HSE06 gives Li2Mg3ZrO6 in C2/m a formation energy per atom of -2.81 eV/atom.

r2SCAN predicts that the (11-1) surface of HfMo7 in C2/m has an E_surf of 3.12 J/m2.

r²SCAN+rVV10 gives tetragonal Ba2NiO3SbSc in P4/nmm an average volume per atom of 18.5 Å³ per atom.

BEEF-vdW, on RPBE's structures gives the (0001) face of trigonal AlTi2Nb26S48 (aluminum titanium niobium sulfide) in P-31m (slab: large) a ΔE_ads of N* (DFT, BEEF-vdW) of -0.25 eV.

r2SCAN gives tetragonal Ta-Ru compound Ta16Ru7 in I4/mmm a G of 99 GPa and a Young's modulus of 261 GPa.

r2SCAN predicts that tetragonal CuF3H4N in I4/mcm has a maximum magnetic moment on an individual atom of 0.72 Bohr magnetons, a volume magnetization μ0M of 0.00 T, an absolute spin polarisation at the Fermi level of 0.00 % and an energy change from FM to the most stable non-FM ordering of -12.5 meV per magnetic atom.

r²SCAN+rVV10 predicts that trigonal PbSnNb2S4 (lead tin niobium sulfide) in P3m1 (treated as non-magnetic) has a ρ of 6.22 g/cc, a cohesive energy Ec of 5.04 eV/atom and an electronic density of states at the Fermi level N(EF) of 0.475 per eV per atom.

r2SCAN gives a monoclinic C2NTa5Ti(010) slab in Cm an E_surf of 3.17 J/m2.

r2SCAN predicts that trigonal W2B (tungsten boride) in P3221 has a formation energy per atom of -0.25 eV/atom. Experimentally, W2B (tetragonal, I4/mcm) has a formation enthalpy of -66.9 kJ/mol (298 K).

r²SCAN, from the Fermi surface gives ThNiCu2 in R-3m a direction-averaged plasma frequency of 2.90 eV.

RPBE gives orthorhombic Pt3Cu2B (platinum copper boride) in Cmcm (slab: large) a RPBE Ead(OH) of -0.71 eV, a RPBE Ead(OOH) of 2.82 eV and a DFT-RPBE adsorption energy of OH relative to that of OOH of -3.53 eV.

HSE06+D3 gives orthorhombic B2CP2Si in Cmc21 a computed lowest direct bandgap of 1.85 eV, a ρ of 3.15 g/cc and an energy relative to the most stable decomposition products of 181 meV atom⁻¹.

r2SCAN predicts that triclinic HN71W4 in P1 has an ε_elec from r2SCAN of 3.36.

r²SCAN+rVV10 gives monoclinic Sr-Pd-In compound Sr2Pd2In in C2/c an average volume per atom of 25.2 Å³ per atom. Measurements on Sr2Pd2In (C2/c) find a volume of 25.54 Å³/atom (diffraction).

derived from HSE06, and from the study of doping limits (r²SCAN+rVV10, against HSE06's band edges) predicts that orthorhombic CaInSe8Y3Zn in Pmc21 has an energy difference between the n-type and p-type doping limits of 0.77 eV.

r2SCAN predicts that orthorhombic Ag3S3Sb in P212121 has a formation energy per atom of -0.20 eV/atom. Measurements on Ag3S3Sb (R3c) find a formation enthalpy of -141 kJ/mol (at 298 K, by electromotive force measurements).

PBEsol predicts that orthorhombic O3RuSr has a formation energy per atom of -1.90 eV/atom.

r2SCAN gives cubic Na-Pd-Au compound NaPd6Au in Fm-3m a formation energy per atom of -0.08 eV/atom.

r²SCAN+rVV10 predicts that orthorhombic PdSe3Si in Pnnm has a magnetic moment of 0.00 μB/atom.

r²SCANh gives monoclinic La2InAlO6 (lanthanum indium aluminum oxide) in P21/c an average volume per atom of 12.4 Å³ per atom.

r2SCAN gives monoclinic CaLaLiO6W in Pc a bulk elastic modulus of 101 GPa.

r²SCAN+rVV10 gives triclinic As2In6SSe5 in P1 an average volume per atom of 29.0 Å³ per atom.

r2SCAN gives MnSi2 in Cmce a ρ of 4.73 g/cc, an energy relative to the most stable decomposition products of 22 meV atom⁻¹, a cohesive energy Ec of 4.40 eV/atom and an electronic density of states at the Fermi level N(EF) of 0.09 per eV per atom. In the lab, MnSi2 (phase not stated) shows a density of 5.24 g/cm³ (286 K).

r2SCAN gives orthorhombic MoN (molybdenum nitride) in Cmce a formation energy per atom of -0.52 eV/atom. Experiment gives MoN (phase not stated) a formation enthalpy of -70 kJ/mol.

r2SCAN gives monoclinic MgZnBe2Te4 (magnesium zinc beryllium telluride) in P2/m an average volume per atom of 25.4 Å³ per atom.

r²SCAN+rVV10 predicts that cubic ZnTe (zinc telluride) in F-43m has a ρ of 5.70 g/cc, an energy relative to the most stable decomposition products of -363 meV atom⁻¹ and a cohesive energy Ec of 2.63 eV/atom. In experiments on it, the density is 5645 kg/m³ (sphalerite) and the cohesive energy is 2.4 eV per atom.

r²SCAN+rVV10 predicts that the (131) face of orthorhombic CsBi2CuSe4 (cesium bismuth copper selenide) in Cmc21 has an E_surf of 0.40 J/m2.

r2SCAN gives hexagonal GeNTi2 in P63/mmc a magnetic moment of 0.00 μB/atom.

HSE06 gives cubic Ba2CdO6Se in Fm-3m a formation energy per atom of -1.73 eV/atom.

r2SCAN predicts that red lead (O4Pb3) has a me* of 0.41 m_0.

r²SCAN+rVV10 predicts that the (131) face of monoclinic Na2HfO3 (sodium hafnium oxide) in C2/m has an E_surf of 1.02 J/m2.

r2SCAN predicts that orthorhombic N2O3Zr3 in Cmcm has a G of 74 GPa and a Young's modulus of 196 GPa.